Within SevenNet-l3i5+D3(BJ) (machine-learned potential), SrZrSi2O7 in Cmcm is found to have a volume per atom of 13.2 Å³ per atom. In experiments on SrZrSi2O7 (P21/c), the volume is 13.28 Å³/atom (295 K, diffraction).

MnPb4 in Im-3m was studied in LDA, where its volume per atom equals 27.3 Å³ per atom.

Within HSE03, NiAs-type SnCu (biaxially strained by -1.2% in the (10-10) plane) is found to have a calculated band gap of 0.00 eV.

Within r²SCAN+D3(BJ), ZrSe3 in P21/m is found to have a formation energy of -1.25 eV per atom.

Within PET-OMAD-S (machine-learned potential), Zr2AgIn in Cmmm is found to have a volume per atom of 20.2 Å³ per atom.

Within MACE-MPA-0+D3(BJ) (machine-learned potential), ordered Sn0.75Ge0.25S0.5Se1.5 in P3m1 (biaxially strained by -1.6% in the (0001) plane) is found to have a volume per atom of 23.4 Å³ per atom.

TiNiPd2 in P4/mmm (at 9 GPa) was studied in GGA-PBEsol, where its DOS within ~0.2 eV of EF equals 0.446 states/eV per atom and its mean carrier speed at the Fermi energy equals 2.248 10⁵ m/s.

Within GLLB-SC, SrCa2PbTe3Se in Pm is found to have a calculated band gap of 3.52 eV.

Within GGA-PBEsol, TiZrSb in I4mm is found to have a ΘD (elastic) of 360.6 K.

Tl2HgSiSe4 in I-42m (+2.4% shear strain between [110] and [001]) was studied in HSE, where its lowest zone-centre optic mode frequency (negative when imaginary) equals 14.40 cm⁻¹.

Within HSE, CsK4CuO2S in P4/mmm (constrained to the RbK4CuO2S lattice) is found to have a calculated lowest direct bandgap of 2.799 eV.

ZrPd2O6 in P-31m (+1% uniaxial strain along [1-100], other dimensions held) was studied in GGA-PBEsol (remark: doubtful), where its static relative permittivity equals 24.0.